Relaxed structures from a DFT study of Ba on Zn's site in ZnSe (F-43m)

They can include metastable forms and reference structures, such as a clean host or a free molecule. Learned potentials proposed many of the starting structures, and made any amorphous part.

A periodic cell (BaSe27Zn26), relaxed in r2SCAN:
54
Lattice="-8.4998 0 8.4998 0 8.4998 8.4998 -8.4998 8.4998 0" pbc="T T T"
Zn -2.859 2.925 0.07
Zn -2.867 0.075 2.932
Zn -5.636 2.881 2.866
Zn -8.447 5.627 2.941
Se -4.217 4.292 4.286
Se -7.061 7.104 4.281
Se -9.893 9.953 4.289
Zn -5.57 0.074 5.633
Zn -8.434 2.926 5.642
Zn -5.627 5.717 5.702
Zn -8.498 8.511 5.69
Zn -11.296 11.396 5.705
Se -7.052 4.289 7.104
Se -9.921 7.081 7.08
Se -4.189 7.122 7.13
Se -7.072 9.928 7.105
Se -12.712 9.953 7.107
Se -9.872 12.824 7.13
Ba -0.545 7.878 7.943
Zn -5.772 2.741 8.513
Zn -8.497 5.698 8.505
Zn -11.311 8.511 8.503
Zn -5.65 8.538 8.533
Zn -8.473 11.356 8.528
Zn -14.061 5.626 8.557
Zn -11.474 14.049 8.605
Se -15.742 9.784 9.754
Se -12.72 7.104 9.942
Se -7.071 7.101 9.93
Se -9.896 9.928 9.93
Se -12.867 12.63 9.935
Se -7.059 12.778 9.944
Se -9.896 4.288 9.95
Se -4.232 9.948 9.953
Se -10.255 15.254 10.336
Zn -14.278 8.531 11.223
Zn -16.987 11.238 11.227
Zn -11.325 11.345 11.343
Zn -14.158 14.182 11.343
Zn -11.3 5.715 11.376
Zn -8.468 8.537 11.351
Se -12.862 9.928 12.637
Se -15.565 12.628 12.631
Se -9.872 7.121 12.813
Se -7.05 9.948 12.77
Se -9.911 12.733 12.763
Se -12.747 15.6 12.752
Zn -16.899 14.043 14.024
Zn -11.452 8.609 14.05
Zn -14.157 11.345 14.176
Zn -11.344 14.16 14.159
Se -15.156 15.24 15.235
Se -10.219 10.3 15.283
Se -12.737 12.73 15.593

A periodic cell (BaSe27Zn26, charge +2), relaxed in r2SCAN:
54
Lattice="-8.4998 0 8.4998 0 8.4998 8.4998 -8.4998 8.4998 0" pbc="T T T"
Zn -5.709 3.115 2.791
Zn -2.922 0.518 2.918
Zn -8.605 5.631 3.139
Se -4.248 4.405 4.251
Se -7.123 7.149 4.276
Se -9.909 10.072 4.381
Zn -5.542 0.512 5.543
Zn -2.792 3.112 5.71
Zn -5.701 5.743 5.7
Zn -8.531 8.535 5.718
Zn -5.655 11.25 5.654
Zn -8.477 2.756 5.778
Zn -11.246 5.523 5.758
Se -7.078 4.256 7.082
Se -9.922 7.063 7.081
Se -4.276 7.151 7.122
Se -7.125 9.966 7.121
Se -12.618 10.072 7.091
Se -9.846 13.037 7.156
Zn -13.863 5.631 8.395
Zn -11.22 2.761 8.519
Zn -5.777 2.757 8.481
Zn -8.499 5.659 8.499
Zn -11.281 8.538 8.472
Zn -5.723 8.537 8.524
Zn -8.503 11.442 8.499
Ba -8.5 15.859 8.502
Zn -3.144 5.635 8.607
Se -7.154 13.036 9.846
Se -9.916 4.257 9.921
Se -12.721 7.146 9.876
Se -7.078 7.063 9.923
Se -15.645 9.818 9.852
Se -9.878 9.966 9.881
Se -4.383 10.075 9.907
Se -12.845 12.561 9.932
Se -10.673 15.349 10.677
Zn -8.517 2.756 11.221
Zn -5.758 5.523 11.246
Zn -11.296 5.744 11.299
Zn -8.47 8.538 11.279
Zn -14.196 8.553 11.3
Zn -11.347 11.251 11.35
Se -7.086 10.073 12.619
Se -9.873 7.15 12.725
Se -15.573 12.561 12.657
Se -12.749 9.841 12.753
Se -9.928 12.561 12.85
Se -12.765 15.37 12.768
Zn -8.396 5.632 13.863
Zn -11.298 8.558 14.2
Se -14.823 15.356 14.826
Se -12.654 12.56 15.573
Se -9.849 9.82 15.651

A periodic cell (BaSe27Zn26, charge +1, atomic moments summing to 0.7 μB), relaxed in r2SCAN with forces of up to 0.19 eV/Å left:
54
Lattice="-8.4998 0 8.4998 0 8.4998 8.4998 -8.4998 8.4998 0" pbc="T T T"
Zn -5.706 3.006 2.794
Zn -2.97 0.274 2.933
Zn -8.58 5.602 3.04
Se -4.261 4.342 4.24
Se -7.122 7.116 4.248
Se -9.93 10.003 4.3
Zn -5.569 0.274 5.536
Zn -5.662 11.289 5.643
Zn -8.499 2.797 5.736
Zn -2.824 2.99 5.676
Zn -5.697 5.72 5.677
Zn -8.533 8.53 5.68
Se -7.088 4.263 7.076
Se -9.929 7.082 7.072
Se -4.268 7.117 7.105
Se -7.116 9.948 7.092
Se -12.698 10.004 7.071
Se -9.883 12.923 7.116
Zn -13.957 5.604 8.42
Zn -11.264 2.8 8.501
Zn -5.765 2.78 8.482
Zn -8.51 5.672 8.49
Zn -11.318 8.53 8.47
Zn -5.706 8.532 8.508
Zn -8.511 11.396 8.489
Ba -8.517 16.017 8.462
Zn -3.073 5.587 8.557
Se -9.923 4.264 9.913
Se -12.748 7.114 9.88
Se -7.09 7.082 9.91
Se -15.627 9.859 9.87
Se -9.905 9.947 9.887
Se -4.331 10.015 9.903
Se -12.861 12.607 9.932
Se -7.141 12.935 9.858
Se -10.512 15.258 10.485
Zn -8.518 2.777 11.233
Zn -5.708 5.629 11.293
Zn -11.322 5.719 11.306
Zn -14.198 8.544 11.299
Zn -8.49 8.531 11.297
Zn -11.355 11.288 11.338
Se -15.569 12.606 12.638
Se -9.895 7.118 12.733
Se -12.76 9.861 12.739
Se -7.095 10.014 12.671
Se -12.765 15.547 12.738
Se -9.951 12.617 12.836
Zn -8.443 5.586 13.925
Zn -11.326 8.55 14.176
Zn -11.32 14.138 14.179
Se -15.018 15.259 14.991
Se -12.664 12.619 15.547
Se -9.91 9.895 15.593

A periodic cell (BaSe27Zn26, charge +1, atomic moments summing to 0.7 μB), relaxed in r2SCAN with forces of up to 0.20 eV/Å left:
54
Lattice="-8.4998 0 8.4998 0 8.4998 8.4998 -8.4998 8.4998 0" pbc="T T T"
Zn -5.673 2.957 2.816
Zn -2.935 0.24 2.957
Zn -8.558 5.534 3.075
Se -7.107 7.098 4.242
Se -4.239 4.314 4.251
Se -9.906 9.99 4.318
Zn -5.536 0.237 5.554
Zn -5.645 11.268 5.647
Zn -2.792 2.98 5.699
Zn -11.286 5.604 5.7
Zn -5.681 5.701 5.673
Zn -8.51 8.51 5.689
Zn -8.476 2.727 5.777
Se -7.074 4.244 7.075
Se -9.905 7.06 7.083
Se -4.259 7.092 7.106
Se -7.092 9.924 7.101
Se -12.675 9.99 7.081
Se -9.855 12.914 7.135
Zn -13.912 5.53 8.425
Zn -11.211 2.728 8.51
Zn -5.707 2.814 8.484
Zn -8.488 5.652 8.501
Zn -11.301 8.51 8.476
Zn -5.684 8.506 8.518
Zn -8.497 11.367 8.494
Zn -3.017 5.609 8.559
Ba -8.341 16.018 8.667
Se -9.913 4.241 9.912
Se -12.747 7.095 9.876
Se -7.066 7.055 9.922
Se -15.544 9.945 9.943
Se -9.889 9.922 9.895
Se -4.299 9.972 9.92
Se -12.805 12.623 9.943
Se -7.113 12.879 9.875
Se -10.467 15.238 10.499
Zn -8.509 2.808 11.28
Zn -11.32 5.694 11.301
Zn -14.151 8.547 11.334
Zn -8.472 8.504 11.303
Zn -11.336 11.271 11.345
Zn -14.179 14.111 11.313
Se -9.888 7.089 12.722
Se -7.069 9.969 12.689
Se -15.552 12.619 12.682
Se -12.712 9.838 12.774
Se -12.726 15.514 12.758
Se -9.922 12.565 12.87
Zn -8.437 5.608 13.969
Zn -11.281 8.507 14.205
Se -14.985 15.23 15.018
Se -12.619 12.563 15.561
Se -9.834 9.787 15.653

A periodic cell (BaSe27Zn26), relaxed in r2SCAN with forces of up to 0.12 eV/Å left:
54
Lattice="-8.4998 0 8.4998 0 8.4998 8.4998 -8.4998 8.4998 0" pbc="T T T"
Zn -5.676 2.899 2.823
Zn -2.894 0.11 2.881
Zn -8.539 5.568 2.988
Se -4.257 4.304 4.239
Se -7.109 7.119 4.224
Se -9.918 9.975 4.247
Zn -5.621 0.114 5.608
Zn -11.354 5.711 5.646
Zn -8.502 2.824 5.724
Zn -2.84 2.9 5.658
Zn -5.681 5.724 5.654
Zn -8.52 8.545 5.662
Se -7.091 4.299 7.068
Se -9.926 7.115 7.074
Se -4.258 7.116 7.082
Se -7.093 9.948 7.082
Se -12.75 9.976 7.079
Se -9.914 12.823 7.084
Zn -11.275 2.827 8.496
Zn -5.695 2.884 8.472
Zn -14.016 5.575 8.46
Zn -2.983 5.601 8.493
Zn -8.502 5.715 8.496
Zn -11.337 8.546 8.48
Zn -5.675 8.541 8.504
Zn -8.508 11.376 8.491
Ba -8.339 16.331 8.664
Se -9.929 4.299 9.908
Se -12.772 7.118 9.89
Se -7.077 7.111 9.92
Se -9.916 9.948 9.906
Se -4.262 9.972 9.907
Se -12.825 12.694 9.93
Se -7.101 12.828 9.898
Se -15.473 10.085 10.023
Se -10.404 15.156 10.379
Zn -8.522 2.885 11.305
Zn -11.341 5.725 11.316
Zn -5.65 5.71 11.349
Zn -8.492 8.541 11.322
Zn -11.345 11.355 11.334
Zn -14.14 8.578 11.355
Se -9.914 7.117 12.74
Se -7.092 9.972 12.736
Se -15.568 12.699 12.679
Se -12.729 9.922 12.771
Se -12.752 15.66 12.753
Se -9.941 12.665 12.85
Zn -8.505 5.606 14.021
Zn -11.316 8.559 14.181
Zn -14.165 11.356 14.155
Se -15.132 15.173 15.107
Se -9.916 9.933 15.585
Se -12.652 12.669 15.561

A periodic cell (BaSe27Zn26), relaxed in r2SCAN with forces of up to 0.21 eV/Å left:
54
Lattice="-8.4998 0 8.4998 0 8.4998 8.4998 -8.4998 8.4998 0" pbc="T T T"
Zn -5.641 2.869 2.843
Zn -2.862 0.07 2.909
Zn -8.461 5.61 2.941
Se -4.224 4.28 4.263
Se -7.063 7.095 4.262
Se -9.893 9.942 4.273
Zn -5.582 0.067 5.625
Zn -8.441 2.902 5.649
Zn -2.809 2.878 5.681
Zn -5.63 5.711 5.684
Zn -8.498 8.505 5.678
Se -7.049 4.281 7.089
Se -9.917 7.078 7.079
Se -4.193 7.108 7.113
Se -12.719 9.943 7.094
Se -7.07 9.92 7.091
Se -9.884 12.805 7.112
Ba -0.399 7.875 8.076
Zn -5.746 2.764 8.503
Zn -11.33 2.888 8.541
Zn -14.049 5.604 8.526
Zn -8.49 5.691 8.498
Zn -11.315 8.508 8.496
Zn -5.65 8.527 8.517
Zn -8.477 11.346 8.51
Zn -11.479 14.043 8.569
Se -15.668 9.824 9.815
Se -9.897 4.275 9.932
Se -12.727 7.086 9.921
Se -7.063 7.091 9.924
Se -9.897 9.922 9.919
Se -4.23 9.938 9.932
Se -12.856 12.629 9.931
Se -7.066 12.78 9.924
Se -10.285 15.213 10.334
Zn -8.488 2.755 11.236
Zn -11.304 5.701 11.348
Zn -14.229 8.526 11.254
Zn -8.468 8.525 11.335
Zn -11.327 11.336 11.34
Zn -14.149 14.178 11.344
Se -15.561 12.62 12.628
Se -12.826 9.911 12.667
Se -12.738 15.61 12.743
Se -9.875 7.103 12.79
Se -7.055 9.937 12.757
Se -9.912 12.709 12.777
Zn -16.935 14.024 14.002
Zn -11.412 8.58 14.071
Zn -14.15 11.339 14.167
Zn -11.342 14.164 14.153
Se -15.134 15.175 15.169
Se -10.141 10.201 15.337
Se -12.706 12.701 15.585

A periodic cell (BaSe27Zn26), relaxed in r2SCAN:
54
Lattice="-8.4998 0 8.4998 0 8.4998 8.4998 -8.4998 8.4998 0" pbc="T T T"
Zn -5.673 2.901 2.828
Zn -2.887 0.11 2.882
Zn -8.531 5.577 2.985
Se -4.252 4.303 4.248
Se -7.104 7.116 4.233
Se -9.913 9.975 4.25
Zn -5.617 0.111 5.613
Zn -11.351 5.713 5.648
Zn -8.498 2.837 5.717
Zn -2.833 2.9 5.667
Zn -5.677 5.724 5.662
Zn -8.514 8.546 5.666
Se -7.088 4.298 7.074
Se -9.923 7.116 7.077
Se -4.253 7.114 7.092
Se -12.748 9.976 7.086
Se -7.088 9.95 7.085
Se -9.908 12.826 7.093
Zn -11.282 2.838 8.5
Zn -5.704 2.875 8.481
Zn -14.017 5.58 8.467
Zn -2.984 5.595 8.507
Zn -8.501 5.717 8.498
Zn -11.334 8.547 8.485
Zn -5.672 8.544 8.508
Zn -8.503 11.377 8.496
Ba -8.417 16.342 8.58
Se -9.924 4.297 9.912
Se -12.764 7.114 9.895
Se -7.077 7.112 9.923
Se -9.914 9.951 9.911
Se -4.257 9.973 9.912
Se -12.829 12.689 9.934
Se -7.097 12.828 9.902
Se -15.495 10.051 10.001
Se -10.393 15.16 10.38
Zn -8.515 2.874 11.296
Zn -11.336 5.723 11.323
Zn -8.491 8.544 11.327
Zn -14.152 8.568 11.345
Zn -11.344 11.356 11.338
Zn -5.648 5.714 11.352
Se -9.907 7.113 12.747
Se -7.088 9.972 12.742
Se -15.566 12.692 12.673
Se -12.74 9.917 12.76
Se -9.938 12.672 12.844
Se -12.745 15.661 12.751
Zn -8.492 5.597 14.02
Zn -11.331 8.555 14.168
Zn -14.161 11.357 14.155
Se -15.123 15.165 15.11
Se -9.949 9.966 15.551
Se -12.657 12.674 15.562

A periodic cell (BaSe64Zn63), relaxed in r2SCAN with forces of up to 0.10 eV/Å left:
128
Lattice="-11.333 0 11.333 0 11.333 11.333 -11.333 11.333 0" pbc="T T T"
Zn -2.936 2.939 0.016
Zn -5.668 5.651 0.018
Zn -8.383 8.389 0.013
Zn -5.674 2.837 2.839
Zn -0.011 2.761 2.759
Zn -8.496 5.66 2.837
Zn -2.839 5.674 2.835
Zn -5.661 8.494 2.832
Zn -8.576 11.327 2.757
Zn -2.94 0.015 2.947
Zn -11.321 8.39 2.95
Se -4.251 4.25 4.252
Se -7.082 7.081 4.252
Se -9.923 9.898 4.255
Se -12.768 12.745 4.256
Zn -0.036 5.579 5.58
Zn -5.75 11.297 5.583
Zn -8.535 14.129 5.627
Zn -5.671 0.019 5.661
Zn -8.494 2.837 5.66
Zn -2.839 2.836 5.674
Zn -11.315 5.652 5.665
Zn -5.666 5.669 5.668
Zn -8.501 8.494 5.672
Zn -2.824 8.509 5.683
Zn -11.359 11.312 5.66
Se -7.081 4.25 7.083
Se -9.92 7.076 7.08
Se -4.245 7.089 7.089
Se -12.773 9.892 7.07
Se -7.087 9.904 7.091
Se -15.586 12.746 7.081
Se -9.937 12.727 7.075
Se -12.76 15.579 7.093
Zn -8.386 0.015 8.392
Zn -11.317 2.94 8.397
Zn -5.659 2.836 8.494
Zn -8.498 5.674 8.495
Zn -2.825 5.689 8.508
Zn -11.351 8.489 8.489
Zn -5.65 8.51 8.509
Zn -14.178 11.317 8.489
Zn -8.515 11.327 8.497
Zn -11.341 14.153 8.496
Zn -5.703 14.164 8.48
Zn -8.498 16.959 8.48
Se -9.92 4.253 9.899
Se -12.772 7.065 9.895
Se -7.086 7.089 9.908
Se -15.597 9.891 9.893
Se -9.932 9.903 9.907
Se -4.206 9.928 9.934
Se -18.411 12.745 9.898
Se -12.76 12.732 9.906
Se -7.091 12.735 9.914
Se -15.574 15.579 9.906
Se -9.927 15.57 9.913
Se -12.733 18.462 9.933
Ba -0.482 10.808 10.846
Zn -8.574 2.762 11.323
Zn -5.752 5.58 11.298
Zn -11.355 5.659 11.311
Zn -14.178 8.488 11.315
Zn -8.514 8.496 11.327
Zn -17.007 11.312 11.307
Zn -11.342 11.324 11.325
Zn -5.669 11.334 11.338
Zn -14.17 14.153 11.325
Zn -8.506 14.159 11.331
Zn -11.332 16.997 11.334
Zn -14.314 19.691 11.423
Se -12.768 4.253 12.746
Se -15.586 7.076 12.747
Se -9.935 7.072 12.731
Se -18.412 9.897 12.743
Se -12.76 9.902 12.735
Se -7.091 9.909 12.742
Se -21.333 12.672 12.666
Se -15.591 12.727 12.729
Se -9.924 12.737 12.742
Se -18.482 15.513 12.717
Se -12.753 15.57 12.739
Se -4.254 12.75 12.756
Se -7.092 15.57 12.755
Se -15.713 18.281 12.768
Se -9.914 18.412 12.752
Se -13.115 20.883 13.176
Zn -8.535 5.627 14.131
Zn -17.039 14.129 14.131
Zn -11.339 8.496 14.152
Zn -5.704 8.478 14.169
Zn -14.17 11.326 14.151
Zn -8.505 11.331 14.162
Zn -11.335 14.159 14.16
Zn -14.186 16.96 14.168
Se -18.482 12.712 15.517
Se -21.282 15.513 15.516
Se -15.626 15.542 15.549
Se -18.449 18.366 15.55
Se -12.759 7.088 15.58
Se -15.575 9.903 15.579
Se -9.925 9.909 15.575
Se -12.752 12.735 15.575
Se -7.091 12.751 15.575
Se -9.912 15.57 15.574
Se -12.78 18.325 15.634
Se -15.665 21.217 15.631
Zn -8.497 8.478 16.962
Zn -11.329 11.334 16.997
Zn -14.185 14.164 16.963
Zn -17.023 16.971 16.976
Zn -14.192 19.806 16.989
Se -15.709 12.762 18.29
Se -12.78 15.619 18.339
Se -21.231 18.28 18.285
Se -18.368 21.218 18.333
Se -9.911 12.75 18.413
Se -18.45 15.542 18.372
Se -15.609 18.382 18.39
Se -12.732 9.928 18.46
Zn -14.304 11.422 19.696
Zn -22.577 19.69 19.683
Zn -14.19 16.985 19.809
Zn -17.011 19.805 19.808
Se -13.1 13.159 20.898
Se -20.82 20.879 20.88
Se -15.66 15.619 21.219
Se -18.365 18.324 21.22

A periodic cell (BaSe64Zn63, charge +2), relaxed in r2SCAN:
128
Lattice="-11.333 0 11.333 0 11.333 11.333 -11.333 11.333 0" pbc="T T T"
Zn -5.695 2.927 2.838
Zn -8.511 5.766 2.822
Zn -2.997 0.176 2.995
Zn -11.391 8.424 3.031
Se -7.086 7.142 4.246
Se -9.938 9.947 4.248
Se -4.255 4.309 4.256
Se -12.765 12.81 4.292
Zn -8.494 2.926 5.638
Zn -5.664 0.126 5.664
Zn -2.838 2.927 5.694
Zn -11.305 5.629 5.736
Zn -5.666 5.73 5.667
Zn -14.176 8.503 5.715
Zn -8.509 8.537 5.674
Zn -5.666 11.322 5.666
Zn -11.349 11.363 5.683
Zn -8.504 14.158 5.655
Se -7.076 4.308 7.077
Se -9.917 7.111 7.089
Se -4.245 7.142 7.087
Se -12.757 9.934 7.092
Se -7.097 9.939 7.098
Se -15.569 12.806 7.097
Se -9.93 12.773 7.093
Se -12.751 15.647 7.116
Zn -8.339 0.179 8.34
Zn -11.331 2.858 8.516
Zn -5.637 2.927 8.494
Zn -14.144 5.659 8.521
Zn -8.504 5.708 8.504
Zn -2.821 5.766 8.511
Zn -16.949 8.502 8.49
Zn -11.334 8.523 8.51
Zn -5.675 8.537 8.508
Zn -14.16 11.373 8.506
Zn -8.512 11.363 8.511
Zn -11.335 14.209 8.505
Zn -5.656 14.158 8.503
Se -9.912 4.274 9.912
Se -12.747 7.096 9.918
Se -7.089 7.111 9.918
Se -15.573 9.934 9.909
Se -9.923 9.938 9.923
Se -4.249 9.947 9.938
Se -18.372 12.81 9.902
Se -12.746 12.788 9.92
Se -7.094 12.774 9.93
Se -15.548 15.647 9.914
Se -9.924 15.632 9.924
Se -12.714 18.557 9.951
Zn -14.15 2.859 11.334
Zn -8.515 2.86 11.331
Zn -5.736 5.63 11.306
Zn -11.333 5.684 11.332
Zn -19.635 8.426 11.275
Zn -14.155 8.523 11.331
Zn -8.51 8.523 11.334
Zn -16.982 11.363 11.316
Zn -11.333 11.367 11.333
Zn -5.684 11.363 11.348
Zn -14.161 14.209 11.331
Zn -8.505 14.209 11.335
Zn -11.333 17.056 11.332
Ba -11.332 21.849 11.333
Zn -16.93 5.629 11.359
Zn -3.031 8.425 11.391
Se -15.576 7.11 12.748
Se -9.918 7.096 12.747
Se -18.416 9.947 12.728
Se -12.742 9.938 12.743
Se -15.571 12.773 12.736
Se -9.92 12.787 12.746
Se -12.741 15.632 12.742
Se -9.95 18.555 12.715
Se -12.754 4.274 12.753
Se -7.092 9.934 12.757
Se -21.211 12.82 12.784
Se -4.294 12.81 12.764
Se -18.429 15.565 12.753
Se -7.117 15.647 12.752
Se -15.699 18.314 12.794
Se -13.295 20.906 13.296
Zn -11.334 2.858 14.147
Zn -8.522 5.659 14.144
Zn -14.162 5.708 14.162
Zn -16.99 8.537 14.157
Zn -11.331 8.523 14.155
Zn -5.716 8.503 14.176
Zn -19.832 11.393 14.166
Zn -14.154 11.363 14.154
Zn -8.506 11.372 14.159
Zn -17.01 14.159 14.162
Zn -11.331 14.209 14.161
Zn -14.192 16.974 14.192
Se -9.913 15.647 15.55
Se -12.747 7.11 15.576
Se -15.567 9.939 15.568
Se -9.908 9.934 15.573
Se -18.403 12.737 15.595
Se -12.735 12.773 15.572
Se -7.097 12.805 15.569
Se -21.246 15.563 15.567
Se -15.593 15.551 15.594
Se -18.425 18.378 15.573
Se -12.793 18.314 15.7
Se -15.662 21.237 15.662
Zn -11.359 5.629 16.928
Zn -8.49 8.502 16.949
Zn -14.156 8.537 16.991
Zn -11.316 11.362 16.981
Zn -14.161 14.159 17.009
Zn -16.999 16.985 16.999
Se -21.205 18.314 18.299
Se -18.333 21.235 18.333
Se -12.727 9.947 18.417
Se -15.594 12.738 18.403
Se -9.901 12.809 18.372
Se -18.405 15.55 18.405
Se -12.752 15.564 18.43
Se -15.573 18.379 18.425
Zn -11.273 8.426 19.635
Zn -14.166 11.394 19.832
Zn -19.807 16.973 19.805
Se -20.7 20.905 20.702
Se -12.785 12.819 21.213
Se -15.569 15.564 21.245
Se -18.3 18.314 21.205

A periodic cell (BaSe64Zn63, charge +1, atomic moments summing to 0.7 μB), relaxed in r2SCAN:
128
Lattice="-11.333 0 11.333 0 11.333 11.333 -11.333 11.333 0" pbc="T T T"
Zn -5.605 5.62 0.02
Zn -5.694 2.899 2.84
Zn -8.507 5.741 2.826
Zn -3.003 0.142 2.998
Zn -11.382 8.408 3.02
Se -7.086 7.129 4.247
Se -9.937 9.938 4.248
Se -4.256 4.289 4.255
Se -12.765 12.793 4.283
Zn -8.492 2.898 5.64
Zn -0.022 5.616 5.599
Zn -5.667 0.101 5.666
Zn -2.842 2.898 5.69
Zn -11.313 5.62 5.728
Zn -5.667 5.712 5.666
Zn -14.182 8.491 5.71
Zn -8.511 8.525 5.675
Zn -11.357 11.347 5.681
Zn -5.668 11.309 5.665
Zn -8.505 14.143 5.659
Se -7.078 4.289 7.077
Se -9.92 7.098 7.087
Se -4.247 7.129 7.086
Se -12.761 9.921 7.09
Se -7.096 9.928 7.095
Se -15.573 12.788 7.092
Se -9.932 12.757 7.091
Se -12.754 15.625 7.108
Zn -8.335 0.142 8.332
Zn -11.332 2.853 8.503
Zn -5.642 2.898 8.491
Zn -14.154 5.649 8.512
Zn -8.502 5.694 8.5
Zn -2.827 5.74 8.506
Zn -16.956 8.49 8.485
Zn -11.339 8.507 8.507
Zn -5.676 8.525 8.509
Zn -8.513 11.349 8.51
Zn -14.165 11.355 8.501
Zn -5.662 14.143 8.501
Zn -11.338 14.189 8.504
Se -9.911 4.263 9.909
Se -12.751 7.081 9.915
Se -7.088 7.097 9.919
Se -15.576 9.921 9.905
Se -9.922 9.922 9.921
Se -4.248 9.939 9.936
Se -18.382 12.794 9.901
Se -12.749 12.765 9.917
Se -7.094 12.758 9.929
Se -15.557 15.626 9.912
Se -9.924 15.612 9.922
Se -12.722 18.529 9.944
Zn -8.51 2.849 11.329
Zn -14.163 2.853 11.333
Zn -5.733 5.617 11.311
Zn -11.334 5.668 11.331
Zn -19.647 8.409 11.284
Zn -14.159 8.507 11.327
Zn -8.509 8.507 11.336
Zn -16.985 11.347 11.309
Zn -11.333 11.347 11.332
Zn -14.162 14.189 11.328
Zn -8.506 14.19 11.337
Zn -11.334 17.036 11.332
Ba -11.341 21.885 11.317
Zn -3.024 8.406 11.383
Zn -5.685 11.348 11.353
Se -15.579 7.097 12.745
Se -9.917 7.08 12.749
Se -18.417 9.937 12.729
Se -12.745 9.922 12.743
Se -15.575 12.757 12.734
Se -9.918 12.766 12.748
Se -12.744 15.611 12.742
Se -9.945 18.527 12.721
Se -12.757 4.263 12.754
Se -7.091 9.921 12.759
Se -21.205 12.818 12.791
Se -4.287 12.795 12.762
Se -18.427 15.555 12.754
Se -7.11 15.627 12.753
Se -15.696 18.307 12.79
Se -13.285 20.885 13.284
Zn -11.336 2.848 14.154
Zn -8.515 5.647 14.151
Zn -14.165 5.694 14.164
Zn -16.991 8.524 14.155
Zn -11.329 8.506 14.156
Zn -5.713 8.49 14.179
Zn -14.155 11.348 14.153
Zn -19.829 11.383 14.169
Zn -8.502 11.355 14.163
Zn -17.007 14.142 14.161
Zn -11.329 14.189 14.161
Zn -14.191 16.96 14.189
Se -12.747 7.097 15.578
Se -15.57 9.928 15.57
Se -9.907 9.92 15.574
Se -18.402 12.729 15.597
Se -12.736 12.758 15.572
Se -7.093 12.788 15.572
Se -15.594 15.539 15.591
Se -21.245 15.554 15.571
Se -9.913 15.626 15.556
Se -18.422 18.372 15.577
Se -12.792 18.309 15.692
Se -15.674 21.224 15.672
Zn -14.156 8.524 16.99
Zn -8.487 8.49 16.953
Zn -11.312 11.347 16.981
Zn -14.164 14.144 17.004
Zn -17.001 16.967 16.998
Se -21.209 18.306 18.302
Se -18.328 21.224 18.325
Se -12.729 9.939 18.418
Se -15.601 12.73 18.398
Se -9.904 12.794 18.379
Se -18.408 15.539 18.404
Se -12.757 15.559 18.422
Se -15.58 18.373 18.419
Zn -11.283 8.406 19.641
Zn -14.172 11.386 19.826
Zn -19.811 16.96 19.808
Se -20.713 20.884 20.712
Se -12.8 12.828 21.199
Se -15.577 15.559 21.241
Se -18.307 18.309 21.208

A periodic cell (BaSe27Zn26), relaxed in r2SCAN with forces of up to 0.27 eV/Å left:
54
Lattice="-8.4998 0 8.4998 0 8.4998 8.4998 -8.4998 8.4998 0" pbc="T T T"
Zn -2.886 2.875 0.107
Zn -5.614 5.588 0.082
Zn -5.684 2.832 2.886
Zn -8.502 5.683 2.874
Zn -2.856 5.671 2.885
Zn -11.336 8.514 2.882
Zn -5.698 8.5 2.866
Zn -8.54 11.318 2.873
Se -4.266 4.241 4.302
Se -7.093 7.08 4.293
Se -9.936 9.911 4.307
Zn -8.507 2.953 5.609
Zn -14.042 8.482 5.598
Zn -2.948 8.509 5.613
Zn -8.504 14.04 5.604
Zn -11.352 5.634 5.716
Zn -5.679 5.679 5.711
Zn -8.512 8.5 5.712
Zn -11.355 11.331 5.722
Zn -5.667 11.336 5.708
Se -7.094 4.246 7.122
Se -9.932 7.064 7.121
Se -4.25 7.084 7.121
Se -12.774 9.899 7.135
Se -7.091 9.905 7.128
Se -9.925 12.749 7.13
Zn -8.517 5.671 8.542
Zn -11.341 8.489 8.54
Zn -5.674 8.505 8.543
Zn -8.504 11.33 8.54
Zn -14.153 11.374 8.559
Zn -11.371 14.152 8.556
Se -9.932 4.254 9.975
Se -12.769 7.072 9.962
Se -7.089 7.071 9.961
Se -9.924 9.9 9.957
Se -4.266 9.906 9.978
Se -12.75 12.744 9.951
Se -7.097 12.74 9.967
Se -15.486 10.047 10.062
Se -10.058 15.466 10.082
Zn -8.508 8.496 11.372
Zn -11.341 11.335 11.368
Zn -14.174 14.156 11.371
Se -12.815 9.919 12.719
Se -15.584 12.665 12.719
Se -9.93 12.8 12.72
Se -12.683 15.549 12.72
Se -9.919 7.072 12.818
Se -7.093 9.891 12.82
Se -10.321 10.318 15.236
Se -15.145 15.14 15.192
Se -12.75 12.713 15.65
Ba -8.508 8.443 16.556
